r²SCAN+rVV10 predicts that W substituting for Re (7-fold site) in ReI3 (space group P21/m) (1 in 6) has a lattice constant a of 8.827 Å, a lattice constant b of 11.47 Å, a lattice constant c of 9.268 Å, a mean distance from the doped site to its 7 nearest neighbours of 2.716 Å and a change in volume per atom of 0.145 %.
HISS predicts that a (010) slab of Ca2AuGa (space group Amm2) (film thickness 6.1 Å) has a work function of 3.22 eV.
GGA-PBEsol predicts that a neutral Se-on-Pb antisite (next to 4 Se and 2 Te) in ordered PbSe0.75Te0.25 (space group Cmmm) (32-atom supercell) has a calculated gap between filled and empty levels of 0.000 eV.
DFT-LDA predicts that a neutral Ti vacancy in ordered Zr0.5Ti0.5AsTe (space group Imm2) (30-atom simulation cell, with respect to the elemental phases) (remark: doubtful: it includes the strain energy of another functional's geometry) has a formation energy of 4.25 eV.
PBEsol+D3(BJ) predicts that a neutral Li vacancy in ordered CsNa1.5Li0.5As (space group Pm) (32-atom simulation cell, with respect to the elemental phases) (remark: doubtful: it includes the strain energy of another functional's geometry) has a formation energy of 1.25 eV.
HSE gives a Se-on-O substitution (3-fold site) in β-HfMo2O8 (space group C2/c) (1-in-32 replacement) a lattice constant a of 11.46 Å, a lattice constant b of 8.174 Å, a lattice constant c of 7.597 Å, a mean distance from the doped site to its nearest neighbour of 2.406 Å and a change in volume per atom of 5.074 %.
SevenNet-l3i5 (machine-learned potential) predicts that Ti3VN4 (space group Pm-3m) has a shear modulus (Hill average) of 114.8 GPa, a Young's modulus (Hill average) of 301.9 GPa, a highest zone-centre vibration of the computed cell of 485.0 cm⁻¹, an energy of mixing from TiN and VN in the Fm-3m structure of 40.12 meV/atom, a Poisson's ratio (Hill average) of 0.315 and a longitudinal speed of sound in a polycrystal of 8.794 km/s.
r²SCAN+D3(BJ)-ATM+SOC gives a (001) slab of Pd8Al (space group I4/mmm) (film thickness 7.7 Å) a work function of 4.93 eV.
r²SCAN predicts that WAs4 (space group C2/c) has a volume of 19.8 Å³/atom.
DFT-LDA predicts that GeS (space group P3m1) has a volume of 21.2 Å³/atom. Measurements on GeS (Pnma) find a volume of 20.54 Å³/atom (diffraction).
r²SCAN predicts that a neutral Pt vacancy in MnFePtNi (space group Imm2) (32-atom supercell) has a density of states within about 0.4 eV of the Fermi level of 0.886 states/eV per atom, a spin polarisation near the Fermi level of -4.43 %, a net spin moment of the cell of 1.84 μB and a largest spin moment on one atom of 3.717 μB.
r²SCAN gives a (0001) film of Mn2Ga2Sn (about 15 Å thick (on the ordered crystal's own axes), with Al for the outermost Ga) a net magnetic moment of 1.11 μB/atom.